{"formula": "Ti3InN", "sg": "Pm-3m", "case": "+2% biaxial strain in the (001) plane", "xc": "vdW-DF3-opt1", "calculated bandgap [eV]": 0.0}
{"formula": "LaHfTaO₆", "sg": "P4₂nm, No. 102", "xc": "r2SCAN", "density ρ [g cm⁻³]": 7.938, "average nearest-neighbor distance ⟨dNN⟩ [Å]": 2.047, "lattice parameter a [Å]": 4.982, "c lattice constant [Å]": 10.02, "average of the 6 shortest interatomic distances from the La site [Å]": 2.399}
{"formula": "titanium trialuminide (TiAl₃)", "sg": "Pmmm, No. 47", "xc": "PET-OMAD-S (machine-learned potential)", "bulk modulus B [GPa]": 96, "experiment": "TiAl3 (tI8, I4/mmm): bulk modulus = 105.6 GPa (polycrystal, average of single-crystal constants)"}
{"formula": "scheelite-type barium tungstate", "case": "under biaxial strain of +1% in the (001) plane", "xc": "PBEsol", "average volume per atom [Å³ per atom]": 17}
{"formula": "HfCo₂Al", "sg": "I4/mmm, No. 139", "xc": "HSEsol", "calculated bandgap [eV]": 0.0}
{"formula": "MgAl₂HfN₄", "sg": "P2/m, No. 10", "xc": "HSE06", "average volume per atom [Å³ per atom]": 10}
{"formula": "BaAg₂Sb₄", "sg": "Fddd, No. 70", "xc": "r2SCAN", "remark": "doubtful: it relaxed to a cell whose proportions differ from the given one's by over 8%", "calculated bandgap [eV]": 0.0}
{"formula": "SrZnNiSi2N", "sg": "F222", "xc": "PBEsol", "average volume per atom [Å³ per atom]": 15}
{"formula": "In₃AlNAs₃", "sg": "Pmm2, No. 25", "case": "2 GPa", "xc": "r2SCAN", "lowest zone-centre optic mode frequency (negative when imaginary) [1/cm]": 36.92}
{"formula": "Mn₂CoGa", "sg": "F4̄3m, No. 216", "case": "(001) in-plane biaxial strain of +3.6%, no out-of-plane cell relaxation", "xc": "rSCAN", "magnetic moment [μB per atom]": 2.0, "experiment": "Mn2CoGa (F-43m): net moment = 0.512 μB/atom (at 2 K, by magnetometry, on a single crystal)"}
{"formula": "Mg3Hg2Se5", "sg": "R3m", "case": "on the lattice of Cd3Hg2Se5", "xc": "HSE12", "calculated bandgap [eV]": 1.5}
{"formula": "Be₂Cd₃STe₄", "sg": "Imm2, No. 44", "case": "8 GPa", "xc": "r2SCAN", "remark": "without LO-TO splitting", "ω_max(Γ) [1/cm]": 610}